According to DFT (PBE), orthorhombic C$_3$Ge$_2$Si$_3$ (Cmm2) has a lattice constant a of 6.703 Å, a lattice constant b of 6.812 Å and a lattice constant c of 4.775 Å.
According to DFT (PBEsol), a neutral Nb vacancy (site 2 of 2) in Ta2Nb4C3 (C2/m) (27-atom cell) has a mean outward shift of the defect site's first shell of neighbours of 0.063 Å and a largest shift of a host atom of 0.067 Å.
According to r2SCAN meta-GGA, monoclinic CN$_5$Ti$_6$(010) surface (C2/m) (13.6 Å thick film) has a density of states within about 0.2 eV of the Fermi level of 0.380 states/eV per atom.
At the DFT (PBE) level, C$_{\mathrm{N}}$ (site 5 of 5) in rhombohedral Al$_2$N$_5$Sc$_2$Y (R3m) (6.67% C doping) shows a lattice constant a of 3.151 Å, a lattice constant c of 38.35 Å, a mean distance from the doped site to its 6 nearest neighbours of 2.321 Å and a change in volume per atom of 0.752 %.
According to DFT (PBE), hexagonal Mo$_3$N$_4$W(11-20) surface (P-6m2) (4.3 Å thick film) has a work function of 4.04 eV.
At the DFT-LDA level, rock-salt indium(III) arsenide (remark: doubtful: it includes the strain energy of another functional's geometry) shows a formation energy of -0.05 eV/atom. Experiment gives InAs (F-43m) a formation enthalpy of -58.6 kJ/mol (298 K).
According to r2SCAN+SOC, cubic Ga$_3$Ti(111) surface (Pm-3m) (9.1 Å thick film) has a density of states within about 0.2 eV of the Fermi level of 0.320 states/eV per atom.
At the HSE06@PBE level, rhombohedral MgPbSSe(11-20) surface (R3m) (4.0 Å thick film) shows a calculated smallest direct gap of 3.459 eV.
At the PET-OMat-S (machine-learned potential) level, the (11-20) surface of wurtzite InN (P63mc) (3.6 Å film) shows a surface energy of 1.06 J/m2.
At the PBE0@PBE level, a two-dimensional crystal of monoclinic I$_8$Pb$_3$Sn (P2/m) (1L nanosheet) (remark: doubtful: the step to a band edge, which was taken from another method's bands, may not hold here) shows a calculated band gap of 3.59 eV.
According to DFT-LDA, monoclinic LaO$_6$Sc$_2$Y(010) surface (Cm) (5.1 Å thick film) has a calculated band gap of 2.70 eV.
At the AM05 level, V$_{\mathrm{Te}}$[0] (site 3 of 3) in trigonal Mo$_2$SeTe$_3$ (P3m1) (24-atom simulation cell) shows a net spin moment of the cell of 0.012 μB and a largest spin moment on one atom of 0.004 μB.
According to PBE+D3(BJ), Cl$_{\mathrm{Se}}$ (site 2 of 2) in trigonal In$_4$SSe$_2$Te (P3m1) (1/8 substitution) has a substitution energy of 0.20 eV.
At the DFT (PBEsol) level, zinc-blende CdTe (F-43m) shows a volume of 34.2 Å³/atom. In experiments on CdTe (F-43m), the volume is 34.01 Å³/atom (diffraction).
At the DFT (PBE) level, tetragonal As$_4$Be$_2$GeSi (I-4) shows a lattice constant a of 5.409 Å and a lattice constant c of 10.85 Å.
At the HSE03 level, hexagonal BaFe$_2$S$_4$ (P6$_3$) shows a calculated widest gap near the Fermi level of 2.181 eV, a calculated gap between filled and empty levels of 2.181 eV and a largest spin moment on one atom of 3.505 μB.
At the HSE06 hybrid DFT level, N$_{\mathrm{C}}$ in a sheet of carbon (C) (1/32 substitution) shows a largest spin moment on one atom of 0.170 μB.
At the DFT (PBE) level, cubic Co$_4$NbTa (F-43m) shows a density of states within about 0.4 eV of the Fermi level of 1.451 states/eV per atom and a spin polarisation near the Fermi level of -7.10 %.
According to PBE+D3(BJ)+U, ZnCd3S2Se2 (Fmm2) (remark: doubtful: it includes the strain energy of another functional's geometry) has an energy of mixing from Cd2SSe and Zn2SSe in the P-4m2 structure of 5.017 meV/atom.
According to PBE+D3(BJ), Se8S (P1) has a hole mass (harmonic mean over directions) of 0.259 m_e.
At the revPBE level, a (001)-oriented surface of orthorhombic cadmium antimonide (CdSb) (Pbca) (8.5 Å thick film) shows an ionization potential of 4.34 eV.
According to SCC-DFTB (tight binding), the (110) surface of Ag (Fm-3m) (8.8 Å film) has a density of states within about 0.2 eV of the Fermi level of 0.352 states/eV per atom.
At the DFT-LDA level, Hg$_{\mathrm{Ga}}$ in zinc-blende gallium(III) nitride (1/16 substitution) (remark: doubtful: it includes the strain energy of another functional's geometry) shows a substitution energy of 4.61 eV.
According to PET-OMat-S+D3(BJ) (machine-learned potential), InGaSe2 (P-3m1) (remark: without LO-TO splitting) has a highest zone-center phonon of 259 cm-1.
According to rev-vdW-DF2, a two-dimensional crystal of rhombohedral MnSe$_3$Ti (R3m) (2-layer) (remark: not the ground state; doubtful) has a work function of 5.17 eV.
According to DFT (PBEsol), V$_{\mathrm{Sc}}$[0] in L12 Pd$_3$Sc (32-atom simulation cell) has a mean outward shift of the defect site's first shell of neighbours of -0.030 Å and a largest shift of a host atom of 0.030 Å.
According to DFT-LDA, the (10-10) surface of HfZr2N3 (P-3m1) (8.3 Å film) has a mean distance to the nearest neighbour of 2.128 Å, a distance between the film's outermost nuclei of 7.006 Å and a shortest distance between two atoms of 2.009 Å.
At the DFT-LDA level, a two-dimensional crystal of tetragonal Cu$_2$STe (P4mm) (1L nanosheet) shows a cleavage energy of 0.67 J/m2.
At the rigid-ion Morse (force field) level, orthorhombic magnesium orthosilicate (Mg$_2$SiO$_4$) (Pbam) shows a volume of 9.4 Å³/atom. As measured, Mg2SiO4 (Pnma) has a volume of 10.33 Å³/atom (298 K, diffraction).
At the SevenNet-l3i5 (machine-learned potential) level, rhombohedral Co$_4$Ni$_2$Rh (R3m) shows an elastic constant C44 of 74.38 GPa.
According to DFT-LDA, Ag$_{\mathrm{Pt}}$ (next to 2 Co, 2 Pt and 6 Si) in monoclinic CoNiPt$_2$Si$_4$ (Pm) (doped with 25% silver, biaxially strained by +0.5% in the ordered crystal's own (001) plane) has a density of states within about 0.4 eV of the Fermi level of 0.304 states/eV per atom.
According to HSE06@PBE, a sheet of HfSSe (P21/m) (3 layers) has a calculated band gap of 1.59 eV.